compound, space group, system, functional, theoretical band gap [eV], observed
BaCaSn₂Ge₂, "P3̄m1, trigonal", -, r²SCAN, 0.00, -
V₂WO₇, "P1̄, triclinic", -, r2SCAN+U+rVV10, 0.26, -
Al₂SiO₅, "C2/c, monoclinic", -, an optimally tuned hybrid, 9.72, "Al2SiO5 (Pnma): band gap = 9.1 eV (single crystal, XPS valence edge plus core-level electron energy loss onset)"
Cs₂Au₂CdBi₂, "C2/m, monoclinic", start: HSE06, GW (G₀W₀@HSE06), 2.18, -
Ag₅BiSeS₃, "P2₁, monoclinic", -, r2SCAN+rVV10, 0.90, -
Mo₂Si₂O₇, "Fdd2, orthorhombic", -, r2SCAN+U, 3.57, -
Rb₃CoO₂, "Pnma, orthorhombic", -, HSE06, 2.73, -
Sr2NbMoO6, P4/mbm, -, HSE06, 0.00, -
InIr₂O₆, "P2₁/m, monoclinic", -, HSE06, 0.63, -
high-pressure clinoenstatite (MgSiO₃), -, -, HSE06, 6.64, "MgSiO3 (enstatite, Pbca): band gap = 8.8 eV (300 K, normal-incidence specular reflectance)"
RbTlBr₄, "I4₁/a, tetragonal", -, DD-r2SCANH with spin-orbit coupling, 4.04, -
MoNi₂Cu, "Pmma, orthorhombic", -, r²SCAN, 0.00, -
Mn₂Sn₂O₅, "P1̄, triclinic", -, r2SCAN+U+rVV10, 1.62, -
In2Se3, R3m, -, HSE06, 1.34, "band gap = 1.25 eV (alpha (3R), rhombohedral layered, 300 K, scanning tunnelling spectroscopy)"
Zr2VSi, I4/mmm, -, r²SCAN, 0.00, -
MnFe₄N₅, "I4̄, tetragonal", -, r²SCAN, 0.00, -